DFT results

Q: What does HSEsol give for TiSiC2 (No. 156)?
A: The calculated band gap Eg is 1.81 eV.

Q: What does r2SCAN+rVV10 give for TiMoSe2Te2 (Pm) (at 1.5 GPa)?
A: The density of states within about 0.4 eV of the Fermi energy is 0.581 states/eV per atom.

Q: What does MACE-MPA-0 (machine-learned potential) give for ScAlN2 (P-6m2) (+3% shear strain between [1-100] and [0001])?
A: The E_strain is 4.796 meV per atom and the shear component of the stress tensor is 4.377 GPa.

Task: estimate the PBEsol result for MnInO3 (No. 194) (-0.8% biaxial strain in the (0001) plane) (remark: not the ground state).
Answer: density of states within about 0.2 eV of the Fermi energy 0.158 states/eV per atom, spin polarization near the Fermi level -21.43 %, highest spin moment of any atom 3.322 μ_B, E_strain 1.505 meV per atom and average of the two in-plane principal stresses (tension taken as positive) -2.619 GPa
When MnInO3 (P63cm) is measured, the ordered moment is 3.25 μB (for Mn, at 1.5 K, by neutron diffraction, on a powder).

Q: What does PBEsol give for TiHf3O8 (No. 38)?
A: The minimum optical phonon frequency ω_min at the Γ point (imaginary modes negative) is -149.3 cm⁻¹ and the average ε∞ is 5.862.

Q: What does PBEsol give for RuSnSr2O6 (No. 87)?
A: The E_f is -2.04 eV/atom.

Task: estimate the PBE result for Na2BaMgP2O8 (P-3) (-2.25% biaxial strain in the (0001) plane).
Answer: ε⊥ (normal to the (0001) plane) 1.738 %

Task: estimate the PBE result for AgRu (No. 65) (on the lattice of CoAg).
Answer: density of states within about 0.2 eV of the Fermi energy 1.373 states/eV per atom and mean magnitude of the group velocity on the Fermi surface 3.474 10⁵ m/s

Task: estimate the PBEsol result for VNb4N5 (No. 187).
Answer: E_f -1.34 eV/atom

Task: estimate the r2SCAN result for AgCuN (P63/mmc).
Answer: density of states within about 0.2 eV of the Fermi energy 0.600 states/eV per atom

Q: What does HSE06 give for Ga2LiNaTe4 (No. 82)?
A: The calculated band gap Eg is 2.46 eV.

Task: estimate the LDA result for AlTi3HfN3 (No. 164) (+3.6% uniaxial strain along [0001]).
Answer: lattice constant a 2.972 angstrom, unit-cell parameter c 24.34 angstrom, ρ 6.974 g/cm^3, mean distance to the closest neighbouring atom 2.195 angstrom, shortest Ti–neighbor distance in the first coordination shell 2.055 angstrom and longest Ti bond length in the first coordination shell 2.129 angstrom

Q: What does r2SCAN give for Zn3Ag (No. 187) (+3.6% biaxial strain in the (0001) plane)?
A: The average of the two in-plane principal stresses (tension taken as positive) is 4.813 GPa.

Task: estimate the PBE0@PBE result for AgLiCl2 (No. 123).
Answer: calculated smallest valence-to-conduction band gap at the same k-point 5.633 eV

Task: estimate the WC result for Ni2CoTiGe4 (No. 6).
Answer: average volume per atom 14.0 A^3/atom

Q: What does PBE give for an atomically thin sheet of ZrHf3Se8 (+0.75% biaxial strain in its plane)?
A: The mean distance to the closest neighbouring atom is 2.692 angstrom, the height difference Δz between the highest and lowest atoms is 3.127 angstrom, the shortest Hf–neighbor distance in the first coordination shell is 2.690 angstrom and the longest Hf bond length in the first coordination shell is 2.694 angstrom.